Computed values

r2SCAN predicts that Ni4MgSc (No. 216) has a shear modulus of 73 GPa and a Young modulus of 189 GPa. r²SCAN+U gives MnSO4 (Cmcm) an average volume per atom of 12.1 Å³/atom. Experiment gives it a volume of 12.09 Å³/atom (diffraction). r²SCAN+rVV10 predicts that Y2Ge3Cl (No. 63) has an average volume per atom of 21.1 Å³/atom. r²SCAN+U predicts that copper(II) molybdate (No. 15) has a shear modulus of 8 GPa and a Young modulus of 15 GPa. r2SCAN predicts that a (0001) slab of SrBa2B6S12 (No. 148) (another cut) (remark: perhaps lowered by a distortion) has an E_surf of 0.30 J m⁻². r²SCAN+rVV10 predicts that MnMg4Te5 (No. 82) (remark: the magnetic order is undecided) has a magnetic moment of 0.50 μB/atom. PBEsol predicts that Al4Ba (No. 139) has a calculated band-gap energy of 0.00 eV. r2SCAN predicts that VCu2Br5 (No. 87) has a theoretical density of 4.99 g/cm^3, an atomisation energy per atom of 3.09 eV per atom and a total density of states (TDOS) at EF of 0.551 per eV per atom.